Computed values

crystal  space group  theory  magnetization M [μB/atom]  measured
Au₃Mg₂K  P6/mmm  DFT-r2SCAN  0.00  -
V₂CoO₆  C2/m  DFT-PBE  0.33  saturation moment per atom 0.5 μB (powder, in a saturating field, 2 K, SQUID-VSM)
FeCsGeO₄  I4̄  DFT-r2SCAN  0.00  -
Fe₂GdBaO₅  Pmma  r²SCAN+U  0.00  -